DFT results

Crystal & Space group & Functional & Result & measured \\
\hline
SnSiO3 & P2/c & r2SCAN0 & theoretical E_g (direct) 4.25 eV; density 4.40 g/cm³; ΔE vs. competing phases 64 meV atom⁻¹ & - \\
SrZn2N2 & No. 164 & HSE06 & theoretical E_g (direct) 1.65 eV & band gap = 1.6 eV (powder) \\
clinopyroxene SrMnGe2O6 & - & HSE06 & net magnetization 0.00 μB/atom & - \\
NiPdSi2 & No. 26 & PBEsol & density 6.98 g/cm³; ΔE vs. competing phases 5 meV atom⁻¹; electronic DOS g(E_F) 0.26 per eV per atom & - \\